DFT results

Compound  Symmetry  System  observed  Method  Remark  Result
HfTiTa2Si8  P2  +4.5% shear strain between [001] and [010]  -  r²SCAN  -  density of electronic states g(E) within roughly 0.4 eV on either side of the Fermi level 0.252 states/eV per atom; E_strained − E_unstrained 9.729 meV per atom; tangential stress 4.652 GPa
Pt3VSe4Te4  P3m1, no. 156  magnetic ordering: ferromagnetic  -  r²SCAN+D3(BJ)  -  density of electronic states g(E) within roughly 0.4 eV on either side of the Fermi level 0.398 states/eV per atom; near-E_F spin polarization 40.90 %; largest atomic spin magnetic moment 1.869 Bohr magnetons
Hf6NO  R-3, no. 148  -  -  r²SCAN  -  elastic stiffness c33 276.0 GPa; elastic stiffness c44 102.8 GPa; polycrystalline Poisson's ratio ν (Hill average) 0.264; longitudinal wave velocity of the polycrystalline aggregate 4.581 km/s; polycrystalline transverse sound velocity 2.595 km/s; θ_D^el 332.5 K
C24F16N2  P21/c, no. 14  -  -  HSE06+D3(BJ)  -  calculated minimum vertical band gap 2.481 eV
C4H9NO2Se  P-1, no. 2  -  -  GW (G0W0@PBEsol)  -  calculated minimum vertical band gap 6.754 eV
NaLiZnTe2 (sodium lithium zinc telluride)  P3m1, no. 156  -  -  ωB97X  -  calculated VBM–CBM gap 5.9 eV
Sb  Pm-3m, no. 221  -  volume 31.55 Å³/atom (diffraction)  r²SCAN  -  volume 30 Å³ per atom
GeSi8C  R3m, no. 160  -  -  r²SCAN  -  E_f 0.2 eV/atom
CdCr2VO6  R3  R3 order with 38% unlike pairs  -  r²SCAN  doubtful: the gap is so narrow that the bands may be crossed or inverted  calculated VBM–CBM gap 0.1 eV
CdZn4SeTe4  Cm  +2.4% shear strain between [0001] and [1-100]  -  PBEsol  doubtful: it relaxed to a cell whose proportions differ from the given one's by over 8%  effective mass of electrons 0.08 m₀
Mn-Ni compound MnNi2  C2/m, no. 12  -  -  PBEsol  -  magnetization M 1.4 μB per atom
SnCdAg2S2Se2  P1, no. 1  -  -  HSE06  -  calculated VBM–CBM gap 0.6 eV
Ca2TeF2  P-3m1, no. 164  -  -  PBEsol  -  static ε_r 11
Pt-Ni-Cu compound Pt4NiCu5  P4/mmm, no. 123  +2% isotropic strain within the (001) plane  -  PBEsol  -  magnetization M 0.0 μB per atom
Pb2CrWO6 (lead chromium tungsten oxide)  Fm-3m, no. 225  -  -  r²SCAN+rVV10  -  density of electronic states g(E) within roughly 0.2 eV on either side of the Fermi level 0.226 states/eV per atom; near-E_F spin polarization -99.93 %; largest atomic spin magnetic moment 2.582 Bohr magnetons
Hf3WCo2Ge3 (hafnium tungsten cobalt germanide)  Amm2, no. 38  in the Ti3WCo2Ge3 lattice  -  r²SCAN  -  density of electronic states g(E) within roughly 0.2 eV on either side of the Fermi level 0.469 states/eV per atom